Compound	Symmetry	System	Functional	Result	observed
CdCu2SSe3Sn	No. 8	-	r2SCAN	volume per atom 23.7 Å3/atom	-
SmRh2Ge2	I4/mmm	(105) surface	r2SCAN	work function 3.92 eV	-
Ag2S2Sr	No. 164	-	r2SCAN	elastic shear modulus 25 GPa; Young's modulus (Y) 67 GPa	-
KAs	P212121	-	r2SCAN	density 3.02 g/cm^3; decomposition energy ΔEd (compound minus competing phases) -24 meV atom⁻¹; cohesive energy 2.45 eV per atom	-
IrNiO4	No. 65	-	PBEsol+DMFT at 600 K, paramagnetic	DMFT mass renormalization 2.23; DMFT Sommerfeld coefficient per mole of formula units 33.3 mJ/(mol K²); highest DMFT-calculated instantaneous local moment along the quantization axis 1.54 μ_B; largest long-time local moment (z component, paramagnetic DMFT) 1.00 μ_B; band gap of the paramagnetic state from DMFT 0.0 eV	-
Ga2MoO6	P42/mnm	-	r2SCAN+rVV10	elastic shear modulus 103 GPa; Young's modulus (Y) 268 GPa	-
FeH6Sr2	No. 225	-	the RPA on a reaction (on r2SCAN's orbitals)	average energy to remove all H2 in the random phase approximation 1.61 eV per molecule	-
andalusite (Al2O5Si)	-	-	the RPA on the bulk modulus (on r2SCAN's orbitals)	bulk modulus K calculated within the RPA 154 GPa	bulk modulus = 144.2 GPa (single crystal, single-crystal X-ray diffraction to 9.8 GPa)